Simulation summary

* Be₅Fe (F4̄3m), +3% uniaxial strain along [001]: HSE12s calculated Eg 0.00 eV
* AgIn₅ (I4/mcm): HSEsol calculated Eg 0.00 eV
* Sn₄HgSe₅ (I4/m): MS0 calculated Eg 0.00 eV
* iodine(V) fluoride (IF₅) (Cmc2₁), +1% biaxial strain in the (001) plane: DFT (LDA) calculated Eg 2.98 eV
* SrAg₂SeTe (P3m1): DFT (PBEsol) calculated Eg 0.28 eV
* CuAgSbO₃ (Pc), at 2.5 GPa: r2SCAN50+SOC calculated Eg 5.34 eV
* beta-AgLi (Pm3̄m): AM05 calculated Eg 0.00 eV
* CsSrCO₃F (P6̄m2), -3% biaxial strain in the (11-20) plane, other dimensions held: DD-PBE0 calculated Eg 8.26 eV
* C₇H₁₂Cl₆N₆O₆ (C2), at 1 GPa: r2SCAN+D4 calculated Eg 4.28 eV
* InGaS₃ (Cmc2₁), +1.2% biaxial strain in the (010) plane: r2SCAN+D3(BJ) calculated Eg 2.11 eV [expt.: unstrained InGaS3 (P61): band gap = 2.73 eV (imaging spectroscopic ellipsometry)]
* La₂TiZnSb₂O₂ (P4̄m2): hybrid DFT (HSE06) calculated Eg 0.00 eV
* rhombohedral BiAlO₃, +0.5% biaxial strain in the (11-20) plane: DFT (r2SCAN) calculated Eg 3.38 eV
* InAlO3 (R3c), -1.5% biaxial strain in the (0001) plane, other dimensions held: DD-r2SCANH calculated Eg 5.59 eV
* Bi2AsTe (R-3m): hybrid DFT (HSE06) calculated Eg 0.00 eV
* Ru₄NiRh₃Co₆ (Pm): hybrid DFT (HSE06) calculated Eg 0.00 eV
* InAl₂GaSb₃As (Pm), +1% biaxial strain in the (001) plane: hybrid DFT (HSE06) calculated Eg 0.19 eV
* Pb₃Zn₃SeTe₅ (P2/m): hybrid DFT (HSE06) calculated Eg 0.00 eV
* CsNiS2 (Immm): TASK calculated Eg 0.00 eV
* InBN₂ (R3m), on the lattice of GaBN2: HSE06@PBE calculated Eg 2.82 eV
* Zr2Hf2S7Se (Cm): DFT (PBEsol) calculated Eg 0.20 eV
* SnPtS₃Se (Pm): evGW0@r2SCAN calculated Eg 1.85 eV
* Sn2Ge2SeTe3 (I4/mmm): hybrid DFT (HSE06) calculated Eg 0.00 eV
* Pd₂AlSn (P2₁/c): hybrid DFT (HSE06) calculated Eg 0.00 eV
* double perovskite Ba₂YSbO₆: evGW0@r2SCAN calculated Eg 6.37 eV
* Cs₂La₂OSe₃ (P3m1): B3LYP calculated Eg 2.94 eV
* C₃H₅N₉ (P1̄), +1.5% biaxial strain in the (001) plane: HSE06+D3 calculated Eg 4.64 eV
* CaHfN₂ (I4₁/amd): DFT (PBEsol) (remark: doubtful: the gap is so narrow that the bands may be crossed or inverted) calculated Eg 0.02 eV
* MnCu₄S₅ (I4̄): BEEF-vdW calculated Eg 0.00 eV
* Hf₃Pt (Pm3̄n): HISS calculated Eg 0.00 eV
* Rb₃CoH₆ (Fm3̄m): HSEsol calculated Eg 4.39 eV
* Cr₂Ru (Fd3̄m), at 4.5 GPa: optB88-vdW calculated Eg 0.00 eV
* Sr₂CaCoS₆ (P2₁/c), no spin: HSEsol calculated Eg 0.00 eV